Computed values

When BaSrInNbO6 (space group F-43m, No. 216) is calculated with r2SCAN meta-GGA, the volume is 14 A^3/atom.
We ran r2SCAN meta-GGA on the (100) surface of Ca7Cd(O2)8 (space group P1) and found that its surface formation energy is 0.6 J m-2.
When a (21-30)-oriented surface of Hf5Pb3B (space group P63/mcm, No. 193) is calculated with r2SCAN meta-GGA, the surface formation energy is 1.3 J m-2.
We ran r2SCAN meta-GGA on Er6Cu16Al7 (space group Fm-3m) (remark: 4f moments left out) and found that its magnetization M is 0.0 μB/atom.
When Ag4P2S7 (space group C2/c, No. 15) is calculated with r²SCAN+rVV10, the elongation of the Wulff shape is 1.03, the flatness of the minimum-surface-energy crystal shape is 1.283, the largest {hkl} Wulff area fraction is 30 %, the mean surface energy of the equilibrium morphology is 0.38 J m-2, the energy of formation for a particle 5 nanometres in size is -0.187 eV/atom and the sphericity (Wulff construction) is 0.90.
We ran HSE06 hybrid DFT on FeNbO4 (space group C2/m) and found that its magnetization M is 0.0 μB/atom.
We ran HSE06 hybrid DFT on SrNi4O8 (space group R-3m, No. 166) and found that its maximum local moment m_max is 1.70 μ_B, its magnetisation μ0M is 0.00 T and its lowest energy among non-FM spin configurations, referenced to FM is -3 meV per magnetic atom.
We ran r²SCAN+rVV10 on V4Zn5 (space group I4/mmm, No. 139) and found that its incompressibility is 118 GPa.
We ran r²SCAN+rVV10 on CaRhBi (space group Pnma, No. 62) and found that its calculated electronic band gap is 0.0 eV.
When V (vanadium metal) (space group Im-3m, No. 229) is calculated with r2SCAN meta-GGA, the calculated electronic band gap is 0.0 eV. In experiments on it, the band gap is 0 eV (a metal, no gap).
When MgHf3N4 (space group I4/mmm, No. 139) is calculated with r2SCAN meta-GGA (remark: 92% if the elements aren't told apart), the largest {hkl} Wulff area fraction is 58 %.
We ran r2SCAN meta-GGA on HgB4O7 (mercury tetraborate) (space group Pmn21, No. 31) and found that its hole polaron level above the VBM is 1.97 eV and its EST(h⁺) is 0.80 eV.
When BaPd2Ga (space group Pmmn, No. 59) is calculated with r²SCAN+rVV10, the magnetization M is 0.0 μB/atom.
When a (0001)-oriented surface of V2SnC MAX phase (space group P63/mmc, No. 194) (sites: 1) is calculated with RPA, on RPBE's structures, the E_ads(H) from the RPA is -1.05 eV.
When RbCeTe2 (space group R-3m, No. 166) is calculated with GGA-PBEsol, the mass per unit volume is 5.18 g/cm3 and the energy above the convex hull of competing phases is -57 meV/atom.
We ran r2SCAN meta-GGA on Ca3Ga2Sn3O12 (space group I41/acd, No. 142) (remark: with most of the surface rearranged) and found that its elongation of the Wulff shape is 1.1, its flatness of the minimum-surface-energy crystal shape is 1, its mean surface energy of the equilibrium morphology is 1.49 J m-2 and its energy of formation for a particle 5 nanometres in size is -2.248 eV/atom.